{"compound": "h-BN", "space_group": "P63/mmc", "system": "+2% uniaxial strain along [11-20], other dimensions held", "method": "rev-vdW-DF2", "CBM effective mass [mₑ]": 0.53}
{"compound": "iron nickel boride (FeNi3B2)", "space_group": "Fmm2", "system": "+3% strain along [010], no Poisson relaxation", "method": "DFT (PBEsol)", "remark": "not the ground state", "net spin moment [μB/atom]": 0.36}
{"compound": "ordered Sr0.5Ca0.5ZrO3", "space_group": "Cmmm", "method": "rigid-ion Morse (force field)", "B_0 [GPa]": 170}
{"compound": "intermetallic Mn3FePd3Ni", "space_group": "Imm2", "system": "uniaxial [100] strain of +3%", "method": "DFT (PBE)", "remark": "not the ground state", "net spin moment [μB/atom]": 2.06}
{"compound": "scandium cadmium indium oxide (ScCdInO4)", "space_group": "R3m", "system": "biaxial ε_∥ = -2%, (11-20) plane", "method": "PET-OMAD-S (machine-learned potential)", "elastic strain energy [meV atom⁻¹]": 5.481, "average of the two in-plane principal stresses (tension taken as positive) [GPa]": -3.150}
{"compound": "Ba4AuVO6", "space_group": "Cmcm", "method": "PBE+U", "net spin moment [μB/atom]": 0.17}
{"compound": "diamond cubic Si", "space_group": "Fd-3m", "experimental value": "Poisson's ratio = 0.28 (diamond cubic, 300 K, (100) orientation), Vickers hardness = 12 GPa, longitudinal speed of sound = 8.929 km/s (298 K, quasi-isotropic), transverse speed of sound = 5.84 km/s, Debye temperature = 625 K (diamond type)", "method": "DFT (PBEsol)", "Poisson's ratio ν_H in the Hill approximation": 0.231, "calculated Vickers hardness (empirical relation) [GPa]": 9.304, "longitudinal acoustic velocity (polycrystalline average) [km/s]": 8.696, "S-wave velocity of the polycrystalline material [km/s]": 5.145, "Debye temperature Θ_D from the average sound velocity [K]": 624.7}
{"compound": "intermetallic WTaIrPt", "space_group": "Pmm2", "method": "MACE-MPA-0 (machine-learned potential)", "B_0 [GPa]": 300}
{"compound": "intermetallic La2MgIn9", "space_group": "P-3m1", "system": "biaxial ε_∥ = -1.5%, (0001) plane", "method": "r2SCAN meta-GGA", "volume [A^3/atom]": 25.8}
{"compound": "GaAlN2", "space_group": "P3m1", "method": "PW91", "calculated direct band gap [eV]": 2.912}
{"compound": "W2Ge3C5", "space_group": "I-4m2", "method": "SCAN", "calculated band-gap energy [eV]": 0.00}
{"compound": "intermetallic LiAuCu", "space_group": "Imma", "method": "DFT-LDA", "formation energy [eV per atom]": -0.18}